Calculated properties

DFT-PBE run on ZrVCSn (Pmm2) finished: density = 5.962 g/cm³, mean distance to the nearest neighbour = 2.229 Å, lattice constant a = 3.093 Å, lattice constant b = 3.199 Å, lattice constant c = 7.681 Å, mean distance from the Zr site to its 2 nearest neighbours = 2.880 Å
hybrid DFT (HSE06) run on yttrium scandium aluminum nitride (YScAlN3) (Cm, monoclinic), uniaxially strained by +3% along [010], zero transverse strain finished: calculated band gap = 1.44 eV
PET-OMat-S (machine-learned potential) run on t-ZrO2, uniaxial [110] strain of +0.5% finished: energy relative to the unstrained cell = 0.334 meV/atom, uniaxial stress, positive in tension = 1.888 GPa
EAM (force field) run on Al-Cu compound AlCu (Imma, orthorhombic) finished: energy relative to the R-3m order = 0.468 meV/atom
DFT-PBE run on Nb-Co compound NbCo2 (Fd-3m, cubic) finished: density of states within about 0.2 eV of the Fermi level = 1.489 states/eV per atom
DFT-PBE run on ordered Cd0.5Zn0.5Te (P-4m2, tetragonal), -1.2% (110) biaxial strain finished: volume = 32.0 Å³ per atom
DFT-PBEsol run on GaInPAs (R3m, rhombohedral), -1% (0001) biaxial strain (remark: without LO-TO splitting) finished: highest zone-center phonon = 318 cm⁻¹
PET-OMat-S (machine-learned potential) run on rock salt TiN, uniaxial [001] strain of +0.5% finished: energy relative to the unstrained cell = 0.320 meV/atom, uniaxial stress, positive in tension = 2.166 GPa
DFT-PBEsol run on L12 TiZn3 (Pm-3m), +2% uniaxial strain along [110] finished: volume = 14.4 Å³ per atom; vs experiment: unstrained TiZn3 (Pm-3m): volume = 15.20 Å³/atom (diffraction)
DFT-PBE run on Ru-Pt-Ni compound Ru2PtNi (Cmmm, orthorhombic), at the lattice parameters of Fe2PtNi finished: magnetic moment = 0.00 μB per atom
DFT (r2SCAN) run on RbCuO (I4/mmm) (remark: doubtful) finished: hole mass (harmonic mean over directions) = 5.724 m_e
DFT (LDA) run on LaAgPbSb (P4/nmm) finished: formation energy = -0.56 eV per atom